Computed values

compound; symmetry; system; functional; remark; result; measured
tetragonal scheelite BiVO4; I41/a; Cd substituting for V, 1 in 4; r2SCAN+rVV10; -; substitution energy 9.0 eV; -
orthorhombic Cd₂HgS₃; Cmc2₁, no. 36; (1 0 0) slab, 18.6 Å thick film; DFT-r2SCAN; -; EA 4.7 eV; -
orthorhombic Ti₃HfCN₃; Amm2, no. 38; -; r2SCAN+SOC; -; DOS within ~0.4 eV of EF 0.352 states/eV per atom; -
tetragonal TaTiRu₄Rh₂Al₄; I4mm, no. 107; -; AM05; doubtful: it includes the strain energy of another functional's geometry; E_f -0.8 eV atom⁻¹; -
AgIn2SbTe2; Cmc21; -; r2SCAN+SOC; doubtful: it includes the strain energy of another functional's geometry; E_f -0.3 eV atom⁻¹; -
tetragonal Ag₁₂Sn₂BiSb; I4/mmm, no. 139; -; DFT-PBEsol; -; "DOS within ~0.4 eV of EF 0.278 states/eV per atom; energy of mixing ΔE_mix (reference states: Ag₆SnSb and Ag₆SnBi, both in space group P4/mmm) 0.795 meV per atom"; -
monoclinic Y₅S₇; C2/m, no. 12; -; DFT-r2SCAN; -; DOS within ~0.4 eV of EF 0.159 states/eV per atom; -
Mg2Cd3S3Se2; Cm; N substituting for S (next to 1 Cd and 3 Mg), 1 in 9; DFT-r2SCAN; -; "length of lattice vector a 7.094 angstrom; lattice parameter b 4.098 angstrom; lattice parameter c 17.19 angstrom; average distance from the dopant site to its 4 nearest neighbors 2.103 angstrom; volume change per atom -3.561 %"; -
Ta3TeI7; P63mc; sheet, 2 layers; DFT (LDA); doubtful; EA 5.3 eV; -
ω-WB₂; -; iridium at the tungsten position (IrW), on 1 of 16 sublattice sites; DFT-PBEsol; -; DOS within ~0.4 eV of EF 0.273 states/eV per atom; -
tetragonal MgCo₄Sn₆; I4̄2m, no. 121; -; DFT (LDA); -; calculated electronic band gap 0.0 eV; -
cubic NbIrCuAl; F4̄3m, no. 216; -; PET-OMat-S+D3(BJ) (machine-learned potential); -; softest optical mode frequency at q = 0 (negative if unstable) 108.2 cm⁻¹; -
BaTa2O6; P4/mmm; -; DD-r2SCANH; -; "calculated largest Eg near the Fermi energy 4.294 eV; calculated gap between the highest occupied and lowest unoccupied levels 4.294 eV"; BaTa2O6 (orthorhombic): band gap 4.1 eV
trigonal Li₂Nb₂Se₃S; P3m1, no. 156; -; r2SCAN+D3(BJ)-ATM; -; electron effective mass 0.55 m_e; -
hexagonal MgYAu₂; P6₃/mmc, no. 194; manganese at the magnesium position (MnMg), on 1 of 8 sublattice sites; DFT-r2SCAN; -; "length of lattice vector a 4.629 angstrom; lattice parameter c 9.041 angstrom; average distance from the dopant site to its 6 nearest neighbors 2.765 angstrom; volume change per atom -0.301 %"; -
hexagonal SrPt₃Ga₂; P6/mmm, no. 191; neutral interstitial hydrogen (Hᵢ), relative to the pure elements, supercell of 36 atoms; DFT-HSE06; doubtful: it includes the strain energy of another functional's geometry; ΔEf 0.4 eV; -
monoclinic CsNaHgTe₂; C2/m, no. 12; neutral sodium vacancy (VNa), 30-atom simulation cell; DFT-PBEsol; doubtful: the moment doesn't fit the electron count, so bands are partly filled on this k-mesh; "net spin magnetic moment per cell 0.887 μ_B; largest atomic spin magnetic moment 0.105 μ_B"; -
tetragonal VPt₆Pd; P4/mmm, no. 123; -; MS1; -; DOS within ~0.4 eV of EF 0.989 states/eV per atom; -
orthorhombic RbGd₂CuS₄; Cmcm, no. 63; lutetium at the gadolinium position (LuGd), with 12.5% lutetium; DD-PBE0; -; "calculated largest Eg near the Fermi energy 1.666 eV; calculated gap between the highest occupied and lowest unoccupied levels 1.666 eV; net spin magnetic moment per cell 49 μ_B; largest atomic spin magnetic moment 6.833 μ_B"; -
monoclinic Sc₃NiZn₂; C2/m, no. 12; platinum at the nickel position (PtNi), on 1 of 4 sublattice sites; optB88-vdW; -; DOS within ~0.4 eV of EF 0.754 states/eV per atom; -
rhombohedral Y₄Sc₃InN₈; R3m, no. 160; neutral nitrogen vacancy (VN) (site 1 of 8), 48-atom simulation cell; DFT-HSE06; -; "calculated largest Eg near the Fermi energy 0.776 eV; calculated gap between the highest occupied and lowest unoccupied levels 0.000 eV"; -
fluorite-type CoSi₂; -; molybdenum at the cobalt position (MoCo), on 1 of 8 sublattice sites; mBEEF; doubtful: it includes the strain energy of another functional's geometry; substitution energy 2.0 eV; -
orthorhombic RbVO₃; Pbcm, no. 57; (0 1 0) slab, 17.0 Å thick film; DFT-r2SCAN; -; calculated electronic band gap 3.2 eV; bulk RbVO3 (Pbcm): band gap 3.1 eV (powder, 295 K, diffuse reflectance)
orthorhombic KGaSb₄; Pnma, no. 62; aluminum at the gallium position (AlGa), on 1 of 8 sublattice sites; DFT (LDA); doubtful: it includes the strain energy of another functional's geometry; substitution energy 0.0 eV; -
SrAu2Ga; P63/mmc; -; DFT-r2SCAN; -; DOS within ~0.2 eV of EF 0.444 states/eV per atom; -
monoclinic CaSc₄Se₅; C2/m, no. 12; neutral calcium on the scandium site (CaSc) (site 1 of 2), relative to the pure elements, supercell of 30 atoms; OFR2; doubtful: it includes the strain energy of another functional's geometry; ΔEf -0.6 eV; -
Hf2ZrRu3Ge2Si; Amm2; -; HISS; -; DOS within ~0.4 eV of EF 0.285 states/eV per atom; -
rock-salt PbSe; Fm3̄m, no. 225; -; MACE-MPA-0 (machine-learned potential); -; "GH 22.02 GPa; isotropic Young's modulus in the Voigt–Reuss–Hill (VRH) scheme 56.55 GPa; single-crystal elastic constant C11 97.29 GPa; single-crystal elastic constant C12 16.83 GPa; single-crystal elastic constant C44 14.36 GPa; Poisson's ratio (Hill) 0.284"; shear modulus 25.3 GPa (300 K, ultrasonic pulse-echo), Young's modulus 65.2 GPa (300 K, ultrasonic pulse-echo), C11 123.7 GPa (300 K), C12 19 GPa (300 K), C44 16.42 GPa (rock salt, 195.8 K), Poisson's ratio 0.28
cubic Hf₂AgS₄; Fd3̄m, no. 227; -; DFT-r2SCAN; -; length of lattice vector a 10.64 angstrom; -
tetragonal YAg₂Al₂; P4/nmm, no. 129; (1 1 0) slab, 8.5 Å thick film; DFT-r2SCAN; -; surface energy σ 1.3 J/m^2; -
CaZnAs; C2/m; (110) surface, 11.6 Å film; DFT-r2SCAN; -; "average nearest-neighbor distance 2.614 angstrom; distance between the top and bottom atomic planes of the slab 10.34 angstrom; minimum distance between any two atoms 2.417 angstrom"; -
monoclinic MgMn₂Cl₆; C2/m, no. 12; 2D form, 1-layer slab; vdW-DF2; not the ground state; EA 5.2 eV; -